Simulation summary

GGA-PBEsol gives PdPt₂Sb₂ [R3̄m] (-1% uniaxial strain along [1-100]) a computed band-gap energy of 0.00 eV. HISS gives fcc Cu (+2% uniaxial strain along [001], other dimensions held) a computed band-gap energy of 0.00 eV. Experimentally, unstrained Cu (Fm-3m) has a band gap of 0 eV (a metal, no gap). GGA-PBEsol predicts that ordered In₀.₆Al₀.₄P₀.₈Sb₀.₂ [R3m] (+1.5% biaxial strain in the (0001) plane) has a computed band-gap energy of 0.00 eV. PBEsol+DMFT predicts that Ag₄NiAu [P4/mmm] has a computed band-gap energy of 0.00 eV.